| Compound | Symmetry | System | Functional | Calculated band gap [eV] | experiment |
|---|---|---|---|---|---|
| MgCdSSe | P3m1, #156 | -1% (0001) biaxial strain | GLLB-SC | 2.8 | - |
| CdHgC4N4Se3S | P1, #1 | - | GW (G0W0 from HSE06) | 4.5 | - |
| Pb5SSeTe3 | R3m, #160 | - | HSE06 | 1.2 | - |
| InScGaB2N5 | Cm | - | evGW@r2SCAN | 2.9 | - |
| Zr2RhGe | P21/m, #11 | - | AM05 | 0.0 | - |
| Al5C3N | P63mc, #186 | +1% (0001) biaxial strain | HSE06 | 1.7 | unstrained Al5C3N (alloy, P63/mmc): band gap = 2.2 eV |
| Pt2SSe3 | Cm, #8 | - | r2SCAN+D3(BJ) | 0.0 | - |
| Sr2In2O5 | C2/m, #12 | - | HSE06 | 3.0 | - |
| rock-salt BaO | Fm-3m | - | r2SCANh | 3.1 | band gap = 3.95 eV |
| Ga2AlNAs2 | I-4m2 | - | HSE06 | 0.7 | - |
| FeCuN | P4/nmm, #129 | pressure: 12 GPa | HISS | 0.0 | - |
| CaO3 | Aea2, #41 | +1% (001) biaxial strain | r2SCAN | 3.0 | - |
| GeSnS2Te2 | P3m1, #156 | fixed TiSnS2Te2 cell | r2SCAN | 0.0 | - |
| CdAgCl3 | P-31m, #162 | - | HSE06 | 3.7 | - |
| Ta8MnMo | P-1 | - | AM05 | 0.0 | - |
| AgInTe2 (silver indium telluride) | I-42m, #121 | +1% equibiaxial strain in (110), other strain components zero | GLLB-SC | 1.7 | unstrained AgInTe2 (I-42d): band gap = 1.04 eV |
| NiSi2 | Pnnm | - | TM | 0.0 | - |
| Li6SbAs | P-3m1, #164 | (2+2) SL | PBEsol | 0.3 | - |
| B2 VRu | Pm-3m, #221 | +2% (110) biaxial strain | GW (G0W0 from PBE) | 0.0 | unstrained VRu (CsCl type, Pm-3m): band gap = 0 eV (a metal, no gap) |
| NbRuIr2 | P4/mmm, #123 | - | HSE06 | 0.0 | - |
| YScSe2 | R3m | - | HISS | 0.0 | - |
| Y3ScO6 | R-3, #148 | - | mTASK | 6.7 | - |
| trigonal BaSi2 | P-3m1 | - | r2SCAN+rVV10+SOC | 0.0 | BaSi2 (phase not stated): band gap = 1.3 eV (indirect, approximate) |
| TaMo5 | Cmmm | - | rMS-RPBEl | 0.0 | - |
| Al2O3 (alumina) | R3m, #160 | +3% (0001) biaxial strain | HSE06 | 5.5 | unstrained Al2O3 (α, R-3c): band gap = 8.8 eV (direct) |
| Sr2AgSb | R-3m, #166 | - | mBJ | 0.3 | - |
| Pd5In | P4/mmm, #123 | - | LDA | 0.0 | - |
| Zr4SiC2Sb | P-6m2, #187 | - | PBEsol | 0.0 | - |
| In3Ga | Pm-3m, #221 | fixed Mg3Ga cell | WC | 0.0 | - |
| In3GaP2As2 | Amm2, #38 | under +2.25% shear between [100] and [010] | GW (G0W0 from HSE06) | 0.9 | - |
| Pb3Ge2S2Se3 | R3m, #160 | - | HSE06 | 0.8 | - |
| In4GaN4Sb | R3m, #160 | - | mTASK | 0.0 | - |